Computed values

1. AlGa3O6 (P2_1/m, No. 11): DFT-HSE06 calculated least direct gap 4.62 eV, calculated band gap with spin-orbit coupling 4.59 eV, density 5.41 g/cm³, energy above competing phases 3 meV/atom [measured: Al0.5Ga1.5O3 (alloy, monoclinic beta, C2/m): band gap = 5.15 eV (film, XPS energy loss onset)]
2. CdMg2S3 (I4/mmm, No. 139): DFT-HSE06 calculated least direct gap 3.23 eV